Computed values

orthorhombic InGaAlAs3 (Imm2, No. 44); HSE06@PBE; calculated Eg 1.2 eV
hexagonal boron nitride (P-6m2, No. 187), (0001) in-plane biaxial strain of -1%; GFN1-xTB (tight binding); calculated Eg 4.1 eV [lab value: unstrained BN (P-6m2): optical gap 6.04 eV (deep-UV cryogenic micro-photoluminescence of the exciton)]
B1 niobium carbide, (001) in-plane biaxial strain of +2%; GGA-PBE; calculated Eg 0.0 eV [lab value: unstrained NbC (NaCl type, Fm-3m): band gap 0 eV (a metal, no gap)]
GeSiC2 (R3m), +1.6% biaxial strain in the (0001) plane; SCAN; calculated Eg 0.8 eV
tetragonal Al2AsP (P-4m2, No. 115), superlattice period 1 + 1; GW (G0W0 from PBE); calculated Eg 1.9 eV
cubic strontium fluoride (Fm-3m, No. 225), (001) in-plane biaxial strain of -2.4%; GW (G0W0 from PBE); calculated Eg 10.2 eV
Y3ScB8 (P6/mmm); GGA-PBEsol; calculated Eg 0.0 eV
B2 AuLu (Pm-3m); WC+SOC; calculated Eg 0.0 eV [lab value: band gap 0 eV (CsCl type, a metal, no gap)]
zincblende gallium phosphide; WC; calculated Eg 1.5 eV [lab value: band gap 2.25 eV (p-type)]
rhombohedral ScInN2 (R-3m, No. 166); GW (G0W0 from PBE); calculated Eg 3.0 eV
zincblende zinc telluride; GGA-PBE; calculated Eg 1.3 eV [lab value: band gap 2.39 eV (2 K)]
osbornite (titanium nitride); rev-vdW-DF2; calculated Eg 0.0 eV [lab value: band gap 0 eV (rock-salt (B1), a metal, no gap)]
tetragonal K4TeSe (P4/mmm, No. 123); PBE0@PBE; calculated Eg 3.5 eV
Heusler ZrCu2Al (Fm-3m, No. 225); PW91; calculated Eg 0.0 eV
Sr2ZnAs2 (I4/mmm); rev-vdW-DF2; calculated Eg 0.2 eV
tetragonal calcium carbide (I4/mmm, No. 139); GGA-PBE; calculated Eg 1.4 eV
vacancy-ordered double perovskite Rb2PtCl6 (Fm-3m); HSE06@PBE; calculated Eg 3.2 eV
tetragonal ScAl2N3 (I-4m2, No. 119), under uniaxial strain of -1.5% in the [110] direction; r²SCAN; calculated Eg 2.9 eV
trigonal InGa2P2As (P3m1, No. 156); GGA-PBE; calculated Eg 0.4 eV
hexagonal molybdenum phosphide (P-6m2, No. 187), under uniaxial strain of -1.5% in the [11-20] direction; GGA-PBEsol; calculated Eg 0.0 eV [lab value: unstrained MoP (P-6m2): band gap 0 eV (a metal, no gap)]
2H delafossite silver aluminate, under 2 GPa; HSE06@PBE; calculated Eg 2.9 eV [lab value: AgAlO2 (β, cristobalite type) at ambient pressure: band gap 2.95 eV]
rocksalt magnesium sulfide, +3% [001] uniaxial strain, lateral dimensions fixed; GW (G0W0 from PBE); calculated Eg 4.0 eV
α-zirconium monosilicide; GGA-PBEsol; calculated Eg 0.0 eV [lab value: band gap 0 eV (B27, metallic, no gap)]
alpha-magnesium hydride, under +6.75% shear between [001] and [100]; WC; calculated Eg 3.3 eV